Q: What does PBEsol give for InB2N2P in #156?
A: The hole mass (harmonic mean over directions) is 0.313 m_e.

Q: What does mBJ give for w-BN in #186 (+1.6% biaxial strain parallel to (11-20), zero out-of-plane strain)?
A: The computed band gap is 6.66 eV.
When unstrained BN (hexagonal, P63/mmc) is measured, the band gap is 6.4 eV (approximate).

Task: estimate the HSE06 result for KLiTe in #129.
Answer: computed smallest direct gap 3.031 eV

Task: estimate the PBE result for γ-MoC in P-6m2 (at 2.5 GPa) (remark: without LO-TO splitting).
Answer: top optical phonon 599 cm⁻¹

Q: What does PET-OMAD-S (machine-learned potential) give for CsKF2 in P4/mmm (remark: doubtful: the cell and its end members may not have kept one structure)?
A: The energy of mixing from CsF and KF in the Fm-3m structure is 48.17 meV/atom.

Task: estimate the r²SCAN result for Al2AsSb in P-4m2 (+1.5% biaxial strain in the (001) plane, other dimensions held).
Answer: computed smallest direct gap 1.036 eV

Q: What does PBE give for hcp Sc in P63/mmc?
A: The elastic constant C33 is 99.58 GPa, the elastic constant C44 is 27.96 GPa, the Poisson's ratio (Hill average) is 0.269, the longitudinal speed of sound in a polycrystal is 5.635 km/s, the transverse speed of sound in a polycrystal is 3.168 km/s and the elastic Debye temperature is 360.2 K.
Experimentally, it has a C33 of 107 GPa (295 K, measured values compiled by Hearmon), a C44 of 27.7 GPa (α, hcp, 300 K), a Poisson's ratio of 0.279 (α), a longitudinal speed of sound of 5.57 km/s (polycrystal, transducer transit time), a transverse speed of sound of 3.07 km/s (polycrystal, transducer transit time) and a Debye temperature of 360 K (compiled low-temperature limit).

Q: What does WC give for Al4As3P in #215?
A: The mean electron mass is 0.30 electron masses.

Task: estimate the LDA result for Cs3Br2Cl in #164.
Answer: volume 34.0 Å³ per atom

Q: What does AM05 give for TiTaMo2 in #99?
A: The density of states within about 0.2 eV of the Fermi level is 1.009 states/eV per atom and the mean Fermi velocity is 4.521 10⁵ m/s.

Q: What does PBEsol give for RbYS2 in #166 (under biaxial strain of -1% in the (0001) plane)?
A: The lattice constant a is 3.977 Å, the lattice constant c is 22.80 Å, the density is 3.805 g/cm³, the mean distance to the nearest neighbour is 2.865 Å, the shortest distance from S to its first shell of neighbours is 2.732 Å and the longest distance from S to its first shell of neighbours is 2.732 Å.
Experimentally, unstrained RbYS2 (R-3m) has a = 4.044 Å (X-ray diffraction).

Q: What does PBEsol give for B1 SrTe (at a pressure of 1 GPa)?
A: The lattice constant a is 6.543 Å, the density is 5.104 g/cm³, the mean distance to the nearest neighbour is 3.271 Å, the shortest distance from Te to its first shell of neighbours is 3.271 Å, the longest distance from Te to its first shell of neighbours is 3.271 Å and the change in volume is -2.575 %.
When SrTe (rock-salt (B1), Fm-3m) at ambient pressure is measured, a = 6.659 Å. When SrTe (rock-salt, Fm-3m) at ambient pressure is measured, the density is 4.83 g/cm³.